cubic CrKH3 (space group No. 221) by DFT (LDA) => volume 10.6 Å³/atom
orthorhombic PdIrSi2 (space group No. 31), (001) in-plane biaxial strain of +3% by DFT-r2SCAN => volume 15.0 Å³/atom
hexagonal VNbTaN3 (space group No. 174), (11-20) in-plane biaxial strain of +2% by PET-OMat-S (machine-learned potential) => volume 11.2 Å³/atom
rhombohedral Sn2ZnCdO6 (space group No. 146), (10-10) in-plane biaxial strain of -0.75% by MACE-MPA-0+D3(BJ) (machine-learned potential) => volume 12.3 Å³/atom
tetragonal RuZrBa2O6 (space group No. 123) by DFT-PBEsol (remark: not the ground state) => volume 13.7 Å³/atom
AlNaSi2O6 jadeite, (001) in-plane biaxial strain of -1.5% by PET-OMat-S+D3(BJ) (machine-learned potential) => volume 9.9 Å³/atom; vs measured: unstrained AlNaSi2O6 (C2/c): volume 10.03 Å³/atom (96 K, diffraction)
trigonal In2Ti4CN (space group No. 164), -3% axial strain in the [11-20] direction by MACE-MPA-0 (machine-learned potential) => volume 14.7 Å³/atom
tetragonal MoReO6 (space group No. 90) by DFT-PBE => volume 13.5 Å³/atom